Calculated properties

Q: What does PET-OMat-S (machine-learned potential) give for Sr2Ir2CuSi3(010) surface (Amm2) (4.2 Å slab)?
A: The surface energy is 1.11 J/m².

Q: What does DFT-PBEsol give for a neutral silicon vacancy defect (site 2 of 3) in Zr2CoPt3Si4 (P-4m2) (40 atoms per supercell)?
A: The mean outward shift of the defect site's first shell of neighbours is -0.036 Å and the largest shift of a host atom is 0.064 Å.

Q: What does DFT-PBEsol give for a neutral tantalum vacancy defect in Ta4AlSi (P4/mcc) (24 atoms per supercell)?
A: The density of states within about 0.4 eV of the Fermi level is 0.584 states/eV per atom.

Q: What does PBEsol+DMFT give for Cr2TaNbC4 (R-3m)?
A: The largest lasting moment of a d shell in the paramagnet is 1.076 μB and the largest instantaneous moment of a d shell is 2.140 μB.

Q: What does HSE03 give for a neutral iridium vacancy defect (site 3 of 3) in La2Ir4GaAs3 (P-4m2) (30 atoms per supercell)?
A: The density of states within about 0.4 eV of the Fermi level is 0.410 states/eV per atom.

Task: estimate the DFT-PBEsol result for aluminum replacing silicon in Fe6CoSi (P4/mmm) (1-in-4 replacement).
Answer: substitution energy 0.67 eV

Task: estimate the r²SCANh result for a neutral hydrogen vacancy defect in SrH2S2 (P-3m1) (45 atoms per supercell) (remark: doubtful: differences from other cells or methods may come from unequal k-meshes, smearings or other settings).
Answer: largest spin moment on one atom 0.779 μB

Task: estimate the PET-MAD-S 1.6 (machine-learned potential) result for CsHgBiF6 (P312).
Answer: shear modulus (Hill average) 4.96 GPa, Young's modulus (Hill average) 13.85 GPa, elastic constant C11 39.84 GPa, elastic constant C12 33.67 GPa, elastic constant C13 15.37 GPa and elastic constant C33 19.35 GPa

Q: What does DFT-PBEsol give for a neutral hydrogen vacancy defect in K2H6SnO6 (R-3) (60 atoms per supercell, pure elements as reference) (remark: doubtful: the cell isn't fully relaxed)?
A: The formation energy is 3.21 eV.

Task: estimate the DFT-HSE06 result for palladium replacing platinum in MgPt2Zn2Ga2 (R-3m) (1-in-8 replacement).
Answer: density of states within about 0.4 eV of the Fermi level 0.214 states/eV per atom

Task: estimate the HSEsol+SOC result for LaNbO4(010) surface (P2/c) (17.0 Å slab).
Answer: computed band gap 4.96 eV
In the lab, bulk LaNbO4 (monoclinic fergusonite, C2/c) shows a band gap of 4.35 eV (powder, UV-vis diffuse reflectance).

Q: What does DFT-HSE06 give for RbBaHgBi(110) surface (F-43m) (5.9 Å slab)?
A: The mean distance to the nearest neighbour is 3.521 Å, the distance between the film's outermost nuclei is 4.593 Å and the shortest distance between two atoms is 3.317 Å.

Task: estimate the DFT-r2SCAN result for a neutral iron vacancy defect in LaFeCoB2 (I-4m2) (25 atoms per supercell, pure elements as reference).
Answer: formation energy 2.55 eV

Q: What does DFT-r2SCAN give for MoPAs(010) surface (Cmc21) (5.7 Å slab)?
A: The surface energy is 1.04 J/m².

Q: What does r²SCAN+rVV10 give for La4Fe2AlGaC2 (I4/mmm)?
A: The volume is 21.7 Å³ per atom.

Q: What does r²SCAN+SOC give for silver replacing thallium in Hf2TlC MAX phase (1-in-8 replacement)?
A: The density of states within about 0.4 eV of the Fermi level is 0.345 states/eV per atom.